DFT results

Compound & Symmetry & Case & Theory & Volume [Å³/atom] & expt. \\
\hline
Hf0.25Y0.75IrGe & Pnma & statistically disordered mixed crystal & r2SCAN & 18 & - \\
LaLu0.125Sc0.875O3 & Pnma & statistically disordered mixed crystal & r2SCAN & 13 & - \\
MgHg2S3 & Cmc2_1 & - & r²SCAN+rVV10 & 24 & - \\
Ba5Bi2O10 & Cc & - & r2SCAN & 18 & - \\
GaAs0.964N0.036 & F-43m & statistically disordered mixed crystal & r2SCAN & 22 & - \\
(Fe0.75Ga0.25)2O3 & R-3c & statistically disordered mixed crystal & r²SCAN+U & 10 & - \\
CaGa2O4 & Pna2_1 & - & r2SCAN & 13 & volume 12.69 Å³/atom (diffraction) \\
Ti2Al0.25In0.75C & P6_3/mmc & statistically disordered mixed crystal & r2SCAN & 15 & - \\
MgTe2O5 & Pbcn & - & r2SCAN & 15 & volume 14.44 Å³/atom (295 K, diffraction) \\
MnCrSe4 & C2/m & - & r²SCAN+rVV10 & 21 & - \\
LaTi0.125Y0.875O3 & Pnma & statistically disordered mixed crystal & r²SCAN+U & 15 & - \\
Ti0.5Hf0.5B2 & P6/mmm & statistically disordered mixed crystal & r2SCAN & 9 & - \\
Zn0.25Mn0.75Se & F-43m & statistically disordered mixed crystal & r2SCAN & 24 & - \\
Pb0.75V0.25O & P4/nmm & statistically disordered mixed crystal & r²SCAN+rVV10 & 18 & - \\
PbTeSe (Se content 11.4%) & Fm-3m & statistically disordered mixed crystal & r²SCAN+rVV10 & 34 & - \\
Bi2Te1.133Se1.867 & R-3m & statistically disordered mixed crystal & r²SCAN+rVV10 & 31 & - \\
thortveitite-type Ca2As2O7 & C2/m & - & r2SCAN & 14 & - \\
LaI2F & P63/mmc & - & r²SCAN+rVV10 & 31 & - \\
Cr3P & I-4 & - & r2SCAN & 13 & - \\
ordered CuIn0.5Ga0.5S2 & I-4 & - & r2SCAN & 20 & - \\
Hf2.5Ti2.5Si4 & P41212 & random alloy & r2SCAN & 16 & - \\
β-Fe2O(PO4) & - & - & r2SCAN & 11 & volume 11.13 Å³/atom (17 K, diffraction) \\
Nb7B4C4 & Immm & - & r2SCAN & 11 & volume 10.91 Å³/atom (diffraction) \\
FeRhO3 & R-3c & statistically disordered mixed crystal & r²SCAN+U & 10 & - \\